CdI2-type cobaltous bromide
functional: DFT (PBE)
spin moment per Co atom: 2.43 Bohr magnetons
expt.: ordered moment = 2.8 μB (for Co, by neutron diffraction)

EuIrGe3 (europium iridium germanide) (space group I4mm, no. 107)
functional: LAK
spin moment per Eu atom: 6.77 Bohr magnetons

monoclinic chromic chloride
functional: r2SCANh
total magnetic moment per atom: 0.8 μ_B/atom
expt.: CrCl3 (rhombohedral low-temperature phase, R-3): saturation moment per atom = 0.75 μB (in a saturating field, 2 K, magnetization)

2-manganese tetraphosphide, structure relaxed at the r²SCAN level
functional: r2SCANh
theoretical minimum vertical gap between the valence and conduction bands: 1.42 eV
expt.: MnP4 (monoclinic 8-layer (8L), C2/c): band gap = 0.28 eV (single crystal, thermal gap, twice the resistivity activation energy, resistivity vs temperature)

L10 FePt (space group P4/mmm)
functional: revTPSS
volume: 13 Å³/atom
expt.: volume = 13.80 Å³/atom (diffraction)

chalcopyrite CdGeAs2 (space group I-42d)
functional: PBE0
incompressibility: 63 GPa
expt.: bulk modulus = 69.9 GPa (from the measured elastic constants of Hailing et al. 1982)

ZnEuGeS4 (space group Fddd, no. 70)
functional: PBE0
heat of formation: -1.1 eV/atom

zincblende gallium(III) antimonide (space group F-43m, no. 216)
functional: DFT-LDA
ν_TO(Γ): 225 cm-1
expt.: zone-centre TO phonon = 224 cm⁻¹ (sphalerite, 298 K)

CsSCN (caesium thiocyanate) (space group Pnma, no. 62)
functional: rVV10
shear modulus of a randomly oriented polycrystal: 5.72 GPa
effective isotropic Young modulus Y: 15.5 GPa
ν (polycrystalline): 0.356
C11: 23.2 GPa
C12: 9.7 GPa
C13: 20.0 GPa

Re2O7 (perrhenic anhydride) (space group P2_12_12_1, no. 19)
functional: HSEsol
a-axis length: 5.422 Å
unit cell dimension b: 12.593 Å
length of lattice vector c: 15.748 Å
expt.: a = 5.448, b = 12.508, c = 15.196 Å (diffraction, on the paper's own axes)

Eu2W3O12 (europium(III) tungstate) (space group C2/c, no. 15)
functional: r2SCAN+rVV10
heat of formation: -2.7 eV/atom

green phase Er-211
functional: PBE+D3
remark: of the electrons alone, at long wavelengths
real part of the refractive index: 2.55
birefringence δ: 0.537